At the DFT (PBEsol) level, ZnSiO$_{3}$ in C2/m (-2.25% [010] uniaxial strain) shows a longest center-to-vertex distance in the Zn coordination polyhedron of 2.002 angstrom and an average lateral strain of 0.469 %.

At the GW (G0W0@PBE) level, rock-salt AlN ((111) biaxial strain, ε = -1.6%) shows a theoretical band gap of 6.26 eV. Measurements on unstrained AlN (phase not stated) find a band gap of 6.28 eV (5 K, direct, optical absorption).

At the DFT (LDA) level, PbReS$_{2}$Se$_{2}$ in P3m1 shows a DOS within ~0.2 eV of E$_{F}$ of 0.789 states/eV per atom.

At the PBE+U level, RbTiV$_{2}$O$_{7}$ in P2/c shows a volume per atom of 13.6 Å3/atom.

According to TPSS, Pd$_{3}$Ni$_{3}$GeSi$_{2}$ in P-6 (remark: doubtful: it includes the strain energy of another functional's geometry) has a ΔE$_{f}$ of -0.59 eV/atom.

At the DFT (PBE) level, BaPbSn$_{2}$O$_{6}$ in Amm2 ((001) biaxial strain, ε = +3%) shows a longest center-to-vertex distance in the Ba coordination polyhedron of 3.106 angstrom and a strain perpendicular to the (001) plane of -1.787 %.

At the rSCAN level, ScNbO$_{4}$ in P-4m2 shows a theoretical band gap of 2.29 eV. Experimentally, ScNbO4 (monoclinic wolframite-type, P2/c) has a band gap of 4.8 eV (powder, UV-vis diffuse reflectance).

According to DFT (PBE), ScGa$_{2}$BN$_{4}$ in Pm has a theoretical minimum direct band gap of 2.523 eV.

At the PET-OMat-S (machine-learned potential) level, PtPdSi2 in Pm shows a volume per atom of 15.2 Å3/atom.

According to r2SCAN+rVV10, CrN in I4/mmm has a net magnetic moment μ of 0.00 μ_B/atom.

According to DFT (PBE), Fe$_{2}$Ni$_{3}$Ga$_{3}$Ge$_{2}$ in Cmcm has a net magnetic moment μ of 0.22 μ_B/atom.

According to DFT (PBEsol), Na$_{4}$MgTe$_{2}$Cl$_{2}$ in I4/mmm (-0.75% [110] uniaxial strain) has a theoretical band gap of 0.68 eV.

According to DFT (PBEsol), Cd$_{2}$HgTe$_{3}$ in I-4m2 ((001) biaxial strain, ε = -0.8%) has an a-axis lattice constant of 4.574 angstrom, a lattice parameter c of 19.61 angstrom, a theoretical density of 6.543 g/cm^3, a ⟨d$_{NN}$⟩ of 2.809 angstrom, a shortest Hg nearest-neighbour distance of 2.816 angstrom and a longest center-to-vertex distance in the Hg coordination polyhedron of 2.816 angstrom.

At the DFT (PBE) level, ZrCr$_{4}$P$_{2}$ in P4$_{2}$/mnm shows a ΔE$_{f}$ of -0.62 eV/atom.

According to DFT (LDA), stishovite (SiO$_{2}$) in P4$_{2}$/mnm has a frequency of the lowest Γ-point optical mode (negative values denote imaginary frequencies) of 216.4 cm-1 and an average high-frequency dielectric constant of 3.421. When SiO2 (amorphous) is measured, the electronic permittivity is 2.13.

According to SevenNet-l3i5 (machine-learned potential), MoV$_{3}$O$_{8}$ in C2/m has a frequency of the lowest Γ-point optical mode (negative values denote imaginary frequencies) of -122.4 cm-1.

At the PBE+D4 level, defect chalcopyrite ZnIn$_{2}$Se$_{4}$ ((001) biaxial strain, ε = +2%) shows a frequency of the lowest Γ-point optical mode (negative values denote imaginary frequencies) of 68.83 cm-1.

According to DFT (PBEsol), monoclinic ZrO$_{2}$ in P2$_{1}$/c ((001) biaxial strain, ε = -1.5%) has an a-axis lattice constant of 5.051 angstrom, a lattice parameter b of 5.134 angstrom, a lattice parameter c of 5.371 angstrom, a theoretical density of 5.950 g/cm^3, a ⟨d$_{NN}$⟩ of 2.059 angstrom and a shortest O nearest-neighbour distance of 2.023 angstrom. Experimentally, ZrO2 (P21/c) has a = 5.147, b = 5.205, c = 5.319 Å (powder XRD, on the paper's own axes). Experimentally, unstrained ZrO2 (monoclinic, P21/c) has a density of 5.65 g/cm³.

At the PET-MAD-S 1.6+D3(BJ) (machine-learned potential) level, demicheleite-(Cl) (BiSCl) in Pnma (+3% [010] uniaxial strain) shows a volume per atom of 26.0 Å3/atom. Experimentally, unstrained BiSCl (Pnma) has a volume of 25.33 Å³/atom (diffraction).

At the DFT (PBE) level, Sc4IrCuAl2 in R-3m shows a theoretical band gap of 0.00 eV.

At the PET-OMat-S (machine-learned potential) level, Hf$_{2}$N$_{2}$S in P6$_{3}$/mmc ((0001) biaxial strain, ε = -1.5%) shows a frequency of the lowest Γ-point optical mode (negative values denote imaginary frequencies) of 52.27 cm-1.

According to DFT (PBEsol), γ-CuI ((111) biaxial strain, ε = -1.5%) has a volume per atom of 25.8 Å3/atom. Measurements on unstrained CuI (F-43m) find a volume of 27.74 Å³/atom (diffraction).

At the PBE+D3 level, BaCaMg$_{4}$P$_{4}$ in P2/m shows a theoretical band gap of 1.25 eV.

At the DFT (PBE) level, MnSe in I-4m2 shows a theoretical band gap of 1.29 eV. Measurements on MnSe (NaCl type, Fm-3m) find a band gap of 2.5 eV.

At the DFT (PBEsol) level, GeSi3O8 in C2/m (at 6 GPa) shows a direction-averaged hole mass m$_{h}$ (harmonic mean) of 1.216 m₀.

At the MACE-MPA-0 (machine-learned potential) level, CrBiMoSb$_{3}$ in Pm (remark: without LO-TO splitting) shows an ω$_{max}$(Γ) of 225 cm-1.

At the SevenNet-l3i5 (machine-learned potential) level, PbSiGe2 in P-4m2 (on the lattice of SnSiGe2) shows a C44 of 22.13 GPa, a Hill-averaged Poisson ratio of 0.388, a polycrystalline longitudinal elastic wave velocity v$_{l}$ of 4.165 km/s, an aggregate shear-wave velocity V$_{S}$ of 1.780 km/s and a Debye temperature from elastic wave velocities of 204.3 K.

According to DFT (PBEsol), Rb$_{2}$PNO$_{6}$ in Pm has a ΔE$_{f}$ of -1.56 eV/atom.

At the DFT (PBE) level, SrPbP in P-6m2 shows a volume per atom of 29.9 Å3/atom.

At the SevenNet-l3i5 (machine-learned potential) level, ordered GaSe$_{0.25}$S$_{0.75}$ in Pm shows a volume per atom of 24.4 Å3/atom.

At the HSEsol level, tetragonal rutile SnO$_{2}$ ((110) biaxial strain, ε = -2%) shows a theoretical band gap of 3.19 eV. In the lab, unstrained SnO2 (rutile, P42/mnm) shows a band gap of 3.5 eV.

According to MACE-MPA-0 (machine-learned potential), PdNiGeSi in Pm has a volume per atom of 14.2 Å3/atom.